Computed values

AlCoNi [P3m1, No. 156] | GGA-PBE | E$_{form}$ -0.24 eV/atom
AlGaO$_{6}$V$_{2}$ [R3, No. 146] | DFT-LDA (remark: doubtful: it includes the strain energy of another functional's geometry) | E$_{form}$ -2.62 eV/atom
molybdenum trioxide-II | GGA-PBEsol (remark: doubtful: it includes the strain energy of another functional's geometry) | E$_{form}$ -2.07 eV/atom; vs experiment: MoO3 (orthorhombic, Pnma): formation enthalpy = -745 kJ/mol, or -1.93 eV/atom (298 K)
TiFe3O6 [R3] | GGA-PBE | E$_{form}$ -1.72 eV/atom
MoSSe [P$\bar{6}$m2, No. 187], P$\bar{6}$m2 chemical order, 35% hetero-pairs | r2SCAN+D3(BJ) | E$_{form}$ -0.89 eV/atom
Sc2AlGa3N6 [P2/m] | DFT-LDA | E$_{form}$ -1.18 eV/atom
O$_{3}$SiSn [Pm$\bar{3}$m, No. 221] | GGA-PBEsol | E$_{form}$ -1.84 eV/atom
InAgTe2 [P-421m] | PET-OMat-S (machine-learned potential) | E$_{form}$ -0.16 eV/atom; vs experiment: InAgTe2 (I-42d): formation enthalpy = -115.1 kJ/mol, or -0.2982 eV/atom (powder, 298 K, solid-state EMF at 420-489 K)
BeSe$_{3}$Zn$_{2}$ [Immm, No. 71] | MACE-MPA-0 (machine-learned potential) | E$_{form}$ -0.35 eV/atom
ordered Sn$_{0.5}$Ge$_{0.5}$ [P6$_{3}$mc, No. 186] | GGA-PBEsol | E$_{form}$ 0.04 eV/atom
AlAs$_{3}$Ga$_{2}$ [I$\bar{4}$m2, No. 119] | DFT-LDA | E$_{form}$ -0.39 eV/atom
ordered PtGe$_{0.4}$Si$_{0.6}$ [C2/m, No. 12] | DFT-LDA (remark: doubtful: it includes the strain energy of another functional's geometry) | E$_{form}$ -0.37 eV/atom
HgO$_{3}$Zn$_{2}$ [R3, No. 146] | GGA-PBEsol | E$_{form}$ -1.03 eV/atom
N$_{2}$TaTi [P$\bar{6}$m2, No. 187] | GGA-PBEsol | E$_{form}$ -1.50 eV/atom
AsPN2Br4 [Cm, no. 8] | PET-MAD-S 1.6+D3(BJ) (machine-learned potential) | E$_{form}$ -0.31 eV/atom
Sn4ZnSe5 [I4/mmm] | MACE-MPA-0 (machine-learned potential) | E$_{form}$ -0.41 eV/atom